With vdW-DF3-opt1, we obtain for BaBi2S4 [R-3m] an atomic volume of 27.3 Å^3/atom. Calculations on ScRh3 [P63/mmc] with r2SCAN+rVV10 yield an atomic volume of 14.7 Å^3/atom. In the lab, ScRh3 (Pm-3m) shows a volume of 14.93 Å³/atom (diffraction). With MACE-MPA-0 (machine-learned potential), we obtain for YZr2 [R-3m] an atomic volume of 25.7 Å^3/atom. With PBEsol+D3(BJ), we obtain for kesterite-type Cu2ZnSnSe4 an atomic volume of 22.0 Å^3/atom. Experimentally, Cu2ZnSnSe4 (I-42m) has a volume of 22.93 Å³/atom (diffraction). Calculations on In2GaN3 [Pm] with r2SCAN meta-GGA yield an atomic volume of 14.1 Å^3/atom. With DFT (PBEsol), we obtain for ordered Ga0.75Al0.25P0.25As0.75 [R3m] (ε_biax = -2.4% in the (11-20) plane) an atomic volume of 21.3 Å^3/atom. With optPBE-vdW, we obtain for HfRhPdAg [Pmmm] an atomic volume of 16.5 Å^3/atom. Calculations on K2Mg3SnP4 [C222] with PET-OMat-S (machine-learned potential) yield an atomic volume of 26.5 Å^3/atom. With r2SCAN meta-GGA, we obtain for Sr4PtAu [P4/mmm] an atomic volume of 35.1 Å^3/atom. Calculations on KLiSO4 [F-43m] with HSE06 hybrid DFT yield an atomic volume of 16.0 Å^3/atom. Experiment gives KLiSO4 (P63) a volume of 14.12 Å³/atom (diffraction). With r2SCAN meta-GGA, we obtain for Hg3NI3 [Pm] an atomic volume of 31.7 Å^3/atom. With DFT (PBEsol), we obtain for LaLu3O4F4 [Imm2] an atomic volume of 13.5 Å^3/atom. With MS-PBEl, we obtain for MgSc2In [Fm-3m] an atomic volume of 22.8 Å^3/atom. With DFT (PBEsol), we obtain for Hf5Ga2C3 [R-3m] (P = 12 GPa) an atomic volume of 14.3 Å^3/atom. Calculations on B2NP [P-4m2] (ε_biax = +0.8% in the (001) plane) with LAK yield an atomic volume of 9.0 Å^3/atom. Calculations on Sc8CoIr [P-1] with vdW-DF3-opt1 yield an atomic volume of 20.3 Å^3/atom. Calculations on Ba2MnO3 [Immm] with HSEsol yield an atomic volume of 16.5 Å^3/atom. As measured, Ba2MnO3 (Cc) has a volume of 17.88 Å³/atom (diffraction). With PET-OMAD-S+D3(BJ) (machine-learned potential), we obtain for CdSiN2 [I-42d] an atomic volume of 11.5 Å^3/atom. With PET-MAD-S 1.6 (machine-learned potential), we obtain for ordered Sc2Se2.5S0.5 [Fdd2] an atomic volume of 23.7 Å^3/atom. Calculations on NaInRuH6 [P312] with MACE-MPA-0 (machine-learned potential) yield an atomic volume of 11.3 Å^3/atom. With r2SCAN meta-GGA, we obtain for Cu2Ag [P-3m1] an atomic volume of 13.5 Å^3/atom. With M06-SX, we obtain for ScAlN2 [P4/nmm] an atomic volume of 10.0 Å^3/atom. Calculations on ordered Cd0.75Zn0.25Te [Amm2] (+3% axial strain in the [100] direction) with r2SCAN meta-GGA yield an atomic volume of 33.8 Å^3/atom. With HSE06 hybrid DFT, we obtain for ZrAu4 [I4/m] an atomic volume of 18.0 Å^3/atom. Calculations on Ba2Rh2Si [R-3m] with SevenNet-0 (machine-learned potential) yield an atomic volume of 32.3 Å^3/atom. With PET-OMat-S (machine-learned potential), we obtain for AgAl3 [Pmmm] an atomic volume of 16.8 Å^3/atom. Calculations on Zn6SnO8 [Fm-3m] with PET-OMAD-S (machine-learned potential) yield an atomic volume of 10.6 Å^3/atom. With SCAN, we obtain for TaVMoIr [F-43m] an atomic volume of 14.9 Å^3/atom. Calculations on ordered Cs1.5Rb0.5Te [P-4m2] (P = 0.5 GPa) with r2SCAN meta-GGA yield an atomic volume of 55.8 Å^3/atom. Calculations on Cu4TiTe2S2 [Fmm2] with DFT (PBEsol) yield an atomic volume of 19.7 Å^3/atom. With r2SCAN+D3(BJ), we obtain for N [C2/c] (P = 6 GPa) an atomic volume of 13.2 Å^3/atom. Calculations on Ni2B [I4/mcm] with DFT (PBEsol) yield an atomic volume of 8.5 Å^3/atom. In experiments on Ni2B (I4/mcm), the volume is 8.82 Å³/atom (diffraction).